Computed values

r²SCAN run on cubic ScCo₂Pb in Fm3̄m (remark: without LO-TO splitting) finished: highest Γ-point phonon frequency = 240 cm⁻¹
GGA-PBEsol run on Mg2NiN2 in C2/m (remark: without LO-TO splitting) finished: highest Γ-point phonon frequency = 714 cm⁻¹
vdW-DF3-opt1 run on AuI in P-3m1 (remark: without LO-TO splitting) finished: highest Γ-point phonon frequency = 120 cm⁻¹
EAM (force field) run on orthorhombic TaNi₃ in Pmmn (remark: without LO-TO splitting) finished: highest Γ-point phonon frequency = 295 cm⁻¹
GGA-PBEsol run on tetragonal germania in I4/m (remark: without LO-TO splitting) finished: highest Γ-point phonon frequency = 799 cm⁻¹ [measured: GeO2 (rutile-type, P42/mnm): highest zone-centre phonon = 873 cm⁻¹ (300 K, micro-Raman spectroscopy)]
PET-OMat-S (machine-learned potential) run on tetragonal Ru₂CoAl₃ in P4/mmm (remark: without LO-TO splitting) finished: highest Γ-point phonon frequency = 361 cm⁻¹
GGA-PBEsol run on AgZnPO4 in I-4 (remark: without LO-TO splitting) finished: highest Γ-point phonon frequency = 989 cm⁻¹
DFT-LDA run on triclinic gallium trichloride in P1̄ (remark: without LO-TO splitting) finished: highest Γ-point phonon frequency = 452 cm⁻¹
GGA-PBEsol run on rhombohedral Ni₂PtAg₃Bi₆ in R3̄, (0001) plane strained biaxially by -1% (remark: without LO-TO splitting) finished: highest Γ-point phonon frequency = 166 cm⁻¹
GGA-PBEsol run on rhombohedral PdPt₂Bi₂ in R3̄m, (0001) plane strained biaxially by +2% (remark: without LO-TO splitting) finished: highest Γ-point phonon frequency = 174 cm⁻¹
r²SCAN+D3(BJ) run on β-NbNO, (010) plane strained biaxially by +0.5% (remark: without LO-TO splitting) finished: highest Γ-point phonon frequency = 815 cm⁻¹
PET-OMat-S (machine-learned potential) run on tetragonal Pd₃Au in I4/mmm, (100)-plane biaxial strain: -2.25%, cell clamped out of plane (remark: without LO-TO splitting) finished: highest Γ-point phonon frequency = 216 cm⁻¹
GGA-PBEsol run on Ru2PtNi in P4mm (remark: without LO-TO splitting) finished: highest Γ-point phonon frequency = 252 cm⁻¹
rVV10 run on triclinic CuC₂N₂Se₂ in P1̄ (remark: without LO-TO splitting) finished: highest Γ-point phonon frequency = 2088 cm⁻¹
HSE12 run on tetragonal Cs₂SrPbBi₂ in P4̄m2 (remark: without LO-TO splitting) finished: highest Γ-point phonon frequency = 125 cm⁻¹
GGA-PBEsol run on trigonal Ti₃W₃Al₂C₄ in P3̄m1 (remark: without LO-TO splitting) finished: highest Γ-point phonon frequency = 681 cm⁻¹
HSE run on scheelite zirconium germanate, (100) plane strained biaxially by -1.6% (remark: without LO-TO splitting) finished: highest Γ-point phonon frequency = 824 cm⁻¹ [measured: unstrained ZrGeO4 (I41/a): highest zone-centre phonon = 802 cm⁻¹ (powder, Raman spectroscopy)]
SevenNet-l3i5 (machine-learned potential) run on tetragonal Pb₃W₂N₆ in I4/mmm (remark: without LO-TO splitting) finished: highest Γ-point phonon frequency = 742 cm⁻¹
GGA-PBEsol run on Zr2N2O in I4/mmm (remark: without LO-TO splitting) finished: highest Γ-point phonon frequency = 752 cm⁻¹
GGA-PBEsol run on trigonal HfZr₄TaN₆ in P3m1 (remark: without LO-TO splitting) finished: highest Γ-point phonon frequency = 662 cm⁻¹
rVV10 run on Ca2In2S5 in P-3m1, -1.6% biaxial strain in the (0001) plane (remark: without LO-TO splitting) finished: highest Γ-point phonon frequency = 399 cm⁻¹
r²SCAN run on tetragonal B₂CSe in I4̄2d, using the B₂CS cell parameters (remark: without LO-TO splitting) finished: highest Γ-point phonon frequency = 1105 cm⁻¹
GGA-PBEsol run on monoclinic Ca₅MgS₆ in C2/m (remark: without LO-TO splitting) finished: highest Γ-point phonon frequency = 287 cm⁻¹
PET-MAD-S 1.6 (machine-learned potential) run on tetragonal Ti₃Nb₂Pd in P4/mmm (remark: without LO-TO splitting) finished: highest Γ-point phonon frequency = 273 cm⁻¹
r²SCAN run on Sc2S3 in C2/m (remark: without LO-TO splitting) finished: highest Γ-point phonon frequency = 356 cm⁻¹
HSE run on monoclinic Au₃CuAg₂ in C2/m, +3% uniaxial deformation along [010] (remark: without LO-TO splitting) finished: highest Γ-point phonon frequency = 163 cm⁻¹
r²SCAN run on monoclinic Pb₆S₅ in C2/m (remark: without LO-TO splitting) finished: highest Γ-point phonon frequency = 227 cm⁻¹
GGA-PBEsol run on BaMgAu2V2O8 in P-3 (remark: without LO-TO splitting) finished: highest Γ-point phonon frequency = 870 cm⁻¹
GGA-PBEsol run on chalcopyrite cadmium germanium phosphide in I4̄2d, -1.5% uniaxial deformation along [001] (remark: without LO-TO splitting) finished: highest Γ-point phonon frequency = 381 cm⁻¹
rVV10 run on monoclinic SrIn₂I₄ in C2/m, (010)-plane biaxial strain: -2.4%, cell clamped out of plane (remark: without LO-TO splitting) finished: highest Γ-point phonon frequency = 137 cm⁻¹
PET-MAD-S 1.6+D3(BJ) (machine-learned potential) run on monoclinic Sn₅PbAs₆ in Cm, using the Sn₅GeAs₆ cell parameters (remark: without LO-TO splitting) finished: highest Γ-point phonon frequency = 241 cm⁻¹
r²SCAN run on SrPbS2 in R-3m (remark: without LO-TO splitting) finished: highest Γ-point phonon frequency = 246 cm⁻¹